compound; space group; case; measured; functional; remark; mean electron mass [m_e]
GeSi3; P3m1; -1% uniaxial strain along [0001]; -; GFN1-xTB (tight binding); -; 0.30
AlB₂N₂P; I4̄m2, #119; (001)-plane biaxial strain: -2.4%; -; DFT (r2SCAN); -; 0.33
Ga₂AlP₂As; I4̄m2, #119; -; -; revTPSS; doubtful; 0.34
ZnTe; F4̄3m, #216; uniaxial [111] strain of +2%; unstrained ZnTe (F-43m): electron mass 0.13 m_e; GLLB-SC; -; 0.10
ordered K₂Te₀.₂₅Se₀.₇₅; Pm3̄m, #221; -; -; DFT-PBEsol; -; 0.31
ordered Hg₀.₅Zn₀.₅S; P3m1, #156; -; -; DFT-PBE; -; 0.07
zinc blende ZnS; -; under an applied pressure of 6 GPa; ZnS (zincblende, F-43m) at ambient pressure: electron mass 0.3 m_e (298 K); DFT-PBEsol; -; 0.18
CaCS₃; R3̄c, #167; -; -; DFT-PBEsol; -; 0.84
cubic BAs; F4̄3m, #216; uniaxial [111] strain of +3%; -; PBE+D3(BJ); -; 0.32
ordered ZnS₀.₅Te₀.₅; P4̄m2, #115; (001)-plane biaxial strain: +2.4%; -; DFT (LDA); -; 0.12
LuYO₃; P3m1, #156; -; -; DFT-PBE; -; 0.46
hexagonal Na3Sb; P63/mmc; +1% biaxial strain in the (0001) plane; -; PBE+D3(BJ); -; 0.07